PBEsol+DMFT at 600 K with no U on the anions gives CoP2O6 in C2/c an E(α = 5 μm⁻¹) in DMFT (insulator) of 6.2 eV, an absorption coefficient at a wavelength of 633 nm from dynamical mean-field theory of 0.0 per μm, a DMFT-calculated reflectivity R at λ = 633 nm of 7 %, a paramagnetic-phase gap from DMFT optics of 4.3 eV and a DMFT-calculated solar absorptivity of the insulator at a film thickness of 200 nm of 0.00 %.
r²SCAN predicts that Sr3P4 in Fdd2 has an elastic shear modulus of 29 GPa and a modulus of elasticity of 72 GPa.
r²SCAN gives Co8Ge in I4/mmm a spin polarization P of the electric current (P < 0 for minority spin) of 69 %, a minimum plasma frequency over all directions of 4.75 eV, a max. eigenvalue of the ωp tensor of 5.73 eV, a ρ × λ of 11.0 10⁻¹⁶ Ω m², a ρλ along the best axis of 7.4 10⁻¹⁶ Ω m² and a resistivity times electron mean free path along the axis where the product is largest of 14.7 10⁻¹⁶ Ω m².
r2SCAN+rVV10 predicts that V5S8 in C2/m has a formation enthalpy of -1.22 eV atom⁻¹.
r2SCAN+rVV10 predicts that KNa2VO4 in I-42m has an elastic shear modulus of 20 GPa and a modulus of elasticity of 54 GPa.
r²SCAN gives Y3InO6 in Cmc2_1 a crystal density of 5.76 g/cm³, an energy above the convex hull of competing phases of 57 meV per atom and a crystal binding energy relative to isolated atoms of 6.49 eV atom⁻¹.
perturbation theory (r2SCAN) gives Cu2ZnGeTeS3 in Cm a clamped-ion permittivity ε∞ used for AMSET transport calculations of 9.6.
r2SCAN+rVV10 predicts that Hg2GeSe4 in I-4 has a lattice thermal conductivity along the most conductive direction at 300 K (BTE, r2SCAN) of 1.19 W/(m K).
r²SCAN predicts that TiCo4Ga3 in R-3m has a crystal density of 8.53 g/cm³, an energy above the convex hull of competing phases of 13 meV per atom, a crystal binding energy relative to isolated atoms of 4.33 eV atom⁻¹ and a N(EF) of 0.30 per eV per atom.
r²SCAN predicts that SrNi2Ge2 in I4/mmm (no spin) has a compression modulus of 72 GPa.
r²SCAN predicts that InAlTe3 in Cc has a calculated Eg of 1.21 eV.
r²SCAN predicts that InZr4S8 in R-3m has an elastic shear modulus of 20 GPa and a modulus of elasticity of 46 GPa.
HSE predicts that Nb2Pd3Se8 in Pbam has a calculated Eg of 0.91 eV.
phonons alone in r2SCAN, at 300 K gives ErCu2Ga2 in I4/mmm (spin-orbit: if heavy) a resistivity due to electron-phonon scattering at 300 K of 16.62 μΩ cm and an electron mean free path λ at 300 K (r2SCAN, with any SOC correction) of 6.5 nm.
GGA-PBEsol gives B2 ScZn a compression modulus of 84 GPa.
r²SCAN predicts that Pt3Au2 in R-3m has a formation enthalpy of 0.03 eV atom⁻¹.
r2SCAN+U predicts that a (001)-oriented Cu2NiO3 surface in Pmmn has a surface energy σ of 0.84 J/m².
r²SCAN predicts that HfSi2O6 in C2/c has a calculated min. direct gap of 5.19 eV.
r2SCAN, from the optical spectrum gives ScHfN in P-6m2 a free-carrier plasma frequency ωp of 2.45 eV.
r²SCAN gives CuAlSeS in I2_12_12_1 a lattice thermal conductivity along the most conductive direction at 300 K (BTE, r2SCAN) of 5.26 W/(m K).
r2SCAN with the coupling to phonons predicts that TmPdAl in Pnma has a r2SCAN electronic specific heat coefficient γ, including any spin-orbit correction of 3.61 mJ/(mol K²).
AMSET without the carriers' screening of phonons (r2SCAN's bands fitted to HSE06's, with spin-orbit coupling) gives chalcopyrite CuAlSe2 a μn at 600 K from AMSET of 223 cm²/Vs, a maximum n-type power factor at 600 K (AMSET) of 6.6 μW/(cm K²), a S (AMSET, ne = 10¹⁹ cm⁻³, T = 600 K) of -172 μV K⁻¹, a zT_max (n-type, 600 K, assumed κ_lat) of 0.31, an AMSET-calculated n-type mobility at 600 K along the axis with the second-highest mobility of 215 cm²/Vs and an electron POP scattering rate at 600 K (undoped crystal) of 41.1 per ps.
r²SCAN gives Ti4Re3Ni in Im-3m an elastic shear modulus of 89 GPa and a modulus of elasticity of 234 GPa.
When NaCaBe2(BO3)2F (Cc) is measured, the volume is 10.10 Å³/atom (293 K, diffraction). r²SCAN predicts that NaCaBe2(BO3)2F in Cc has an average volume per atom of 10.1 Å3/atom.